[DFT-r2SCAN] tetragonal Ni8Si (space group I4/mmm, #139), (301)-oriented surface: surface energy = 2.08 J/m²
[learned potential, on a structure that it relaxed and DFT didn't] B2 ZrRu (space group Pm-3m), (110) surface: adsorption energy of CO by a learned potential, on a structure that it relaxed and DFT didn't = -2.01 eV
[DFT-r2SCAN] rhombohedral Ba2BiSbO6 (space group R-3, #148): energy of formation = -2.24 eV per atom
[DFT-r2SCAN] orthorhombic V3CS (space group Cmcm, #63), (130)-oriented surface: surface energy = 1.12 J/m²
[DFT-r2SCAN] Nb5Ge3 (space group I4/mcm), (114) surface: surface energy = 2.20 J/m²
[DFT-r2SCAN] orthorhombic Ir3Zn (space group Imm2, #44): volume = 14.0 Å³ per atom
[DFT-r2SCAN] monoclinic Pd6Au3Ga (space group P2_1/m, #11): volume = 15.6 Å³ per atom
[r2SCAN+rVV10] monoclinic Sn2WO5 (space group P2_1/c, #14): energy of formation = -1.89 eV per atom
[DFT-HSE06] orthorhombic PbGeS2 (space group Pmc2_1, #26): computed least direct gap = 1.81 eV, computed band gap with spin-orbit coupling = 1.09 eV
[DFT-r2SCAN] tetragonal Mn3Al2Ge (space group P4/mmm, #123): bulk modulus = 92 GPa
[DFT-r2SCAN] monoclinic Bi2GaO5 (space group C2/c, #15), (001)-oriented surface: work function = 5.64 eV
[r2SCAN+rVV10] HgAsP (space group R3m): shear modulus = 15 GPa, Young's modulus = 39 GPa
[r2SCAN+rVV10] orthorhombic Mn4FeGa (space group Immm, #71): shear modulus = 63 GPa, Young's modulus = 157 GPa
[DFT-r2SCAN] orthorhombic LaPm2Si4 (space group Immm, #71), (112)-oriented surface: work function = 3.49 eV
[DFT-HSE06] hexagonal Ba3Ta6Si4O26 (space group P-62m, #189): volume = 14.0 Å³ per atom [experiment: volume 13.98 Å³/atom (diffraction)]
[DFT-r2SCAN] CaCu2O4 (space group I41/a): energy of formation = -1.50 eV per atom
[DFT-r2SCAN] tetragonal Pt2CuIn (space group P4/mmm, #123), neutral copper vacancy, Cu-rich limit: defect formation energy = 0.87 eV
[DFT-HSE06] orthorhombic K2PtAs2 (space group Cmcm, #63): computed band gap = 0.96 eV
[DFT-r2SCAN] hexagonal MoNiP2 (space group P6_3/mmc, #194): bulk modulus = 200 GPa
[r2SCAN+rVV10] cubic BaSnO3 (space group Pm-3m): density = 7.23 g/cm³, energy above competing phases = -41 meV/atom, cohesive energy = 5.41 eV/atom [experiment: density 7.24 g/cm³ (cubic, 298 K)]
[DFT-r2SCAN] orthorhombic MnPd4 (space group Cmmm, #65): net moment = 1.06 μB per atom
[r2SCAN+rVV10] orthorhombic MgZn2Te2S (space group Imm2, #44), (312)-oriented surface: surface energy = 0.51 J/m²
[the study of adsorption in HSE06 (starting from r2SCAN's structures)] hexagonal Ba3ZrNb2O9 (space group P6_3/mmc, #194), (0001)-oriented surface, slab: large: adsorption energy of CO by HSE06 = -1.11 eV
[DFT-r2SCAN] Aurivillius-phase Bi2W2O9 (space group Pbcn, #60), neutral tungsten vacancy, W-rich limit: defect formation energy = 13.29 eV
[r2SCAN+rVV10] triclinic As16S17 (space group P1, #1): shear modulus = 6 GPa, Young's modulus = 15 GPa
[band alignment (HSE06, as a correction to r2SCAN)] monoclinic Ti3GeO8 (space group P2/m, #10), (102)-oriented surface, against: GaAs: barrier for electrons from GaAs by HSE06 = -1.19 eV, barrier for holes from GaAs by HSE06 = 3.03 eV, limiting barrier from GaAs by HSE06 at the most stable face = -1.19 eV
[r2SCAN+rVV10] Hg4Te2SeS (space group I-42m): density = 7.85 g/cm³, energy above competing phases = 37 meV/atom, cohesive energy = 1.89 eV/atom, states at Fermi level = 0.01 per eV per atom
[DFT-HSE06] monoclinic AgCr3O8 (space group C2/m, #12): net moment = 0.00 μB per atom
[DFT-HSE06] triclinic Zn16IrSi15O48 (space group P1, #1): computed band gap = 2.50 eV
[DFT-r2SCAN] Tc3Co (space group P63/mmc): mean energy of a set of vacancies = 2.73 eV
[DFT-r2SCAN] monoclinic ScBO3 (space group C2/c, #15), (33-1)-oriented surface: surface energy = 0.94 J/m²
[DFT-r2SCAN] orthorhombic Sc10Ga3Sb3 (space group Pmm2, #25): density = 4.85 g/cm³, energy above competing phases = -8 meV/atom, cohesive energy = 4.34 eV/atom, states at Fermi level = 0.63 per eV per atom